DFT results

orthorhombic strontium lead titanium oxide SrPbTi2O6 (Amm2), under biaxial strain of -3% in the (001) plane; PBE; computed band gap: 2.25 eV; vs experiment: Pb0.5Sr0.5TiO3 (alloy): optical gap = 3.55 eV (film)
trigonal ReNbSSe3 (P3m1); PBE+D3(BJ); density of states within about 0.2 eV of the Fermi level: 0.749 states/eV per atom
rhombohedral zinc tin trioxide (R3m), under biaxial strain of +2.4% in the (0001) plane; LDA; energy relative to the unstrained cell: 8.577 meV/atom; mean in-plane stress, positive in tension: 5.217 GPa
GeSi9 (R3m); PET-OMAD-S (machine-learned potential); volume: 20.3 Å³ per atom
rhombohedral SiGe (R-3m); LDA; volume: 20.6 Å³ per atom
orthorhombic intermetallic WMo (Cmme), under biaxial strain of -2% in the (010) plane; WC; density of states within about 0.2 eV of the Fermi level: 0.559 states/eV per atom; mean Fermi velocity: 7.194 10⁵ m/s
monoclinic TaSbO5 (Pm), +1.6% biaxial strain in (100), no Poisson relaxation; SevenNet-0 (machine-learned potential) (remark: doubtful); energy relative to the unstrained cell: 10.31 meV/atom; mean in-plane stress, positive in tension: 7.041 GPa
monoclinic titanium copper oxide TiCu3O4 (P2/m), under 1.5 GPa; WC; magnetic moment: 0.12 μB per atom
hexagonal SnBaGe3O9 (P-6c2); HSE06@PBE; computed smallest direct gap: 4.924 eV
rhombohedral sodium tantalum niobium oxide Na2TaNbO6 (R3); LDA; formation energy: -3.07 eV per atom
rhombohedral double perovskite TaBiBa2O6; r²SCAN; volume: 15.8 Å³ per atom
Ruddlesden-Popper Ba2ZrO4 (I4/mmm); PBE; volume: 17.3 Å³ per atom; vs experiment: volume = 17.16 Å³/atom (diffraction)
rhombohedral indium gallium nitride InGaN2 (R3m); PBEsol; lattice constant a: 3.350 Å; lattice constant c: 16.55 Å; density: 6.583 g/cm³; mean distance to the nearest neighbour: 1.992 Å; shortest distance from In to its first shell of neighbours: 2.106 Å; longest distance from In to its first shell of neighbours: 2.167 Å
orthorhombic mercury oxide; HSE06@PBE; computed band gap: 2.18 eV; vs experiment: band gap = 1.9 eV (powder)
tetragonal cesium cerium oxide CsCeO2 (P4/mmm); LDA; magnetic moment: 0.06 μB per atom
orthorhombic CsCaI3 (Pnma); PET-OMAD-S (machine-learned potential); formation energy: -1.76 eV per atom
InGa3Al3As7 (Cm); PBEsol; hole mass (harmonic mean over directions): 0.137 m_e
Bi2O2Te (I4/mmm); PBE; volume: 21.2 Å³ per atom
tetragonal In3PAs2 (I-4m2), under biaxial strain of -1.5% in the (001) plane; SevenNet-l3i5 (machine-learned potential); volume: 28.1 Å³ per atom
Sc4Al3N7 (C2/m); PBEsol (remark: without LO-TO splitting); highest zone-center phonon: 744 cm⁻¹
Co (Fm-3m); PBEsol (remark: doubtful); elastic constant C11: 331.0 GPa; vs experiment: C11 = 225 GPa (298 K)
orthorhombic intermetallic VW3 (Cmmm), under biaxial strain of -0.5% in the (001) plane; PBEsol; lattice constant a: 3.096 Å; lattice constant b: 4.413 Å; lattice constant c: 8.761 Å; density: 16.72 g/cm³; mean distance to the nearest neighbour: 2.648 Å; shortest distance from W to its first shell of neighbours: 2.632 Å
trigonal ReMo3S6Se2 (P3m1); GFN1-xTB (tight binding) (remark: doubtful: it relaxed to a cell whose proportions differ from the given one's by over 8%); volume: 18.2 Å³ per atom
Zn3SeTe2 (P3m1); PBEsol+D3; electron effective mass: 0.09 electron masses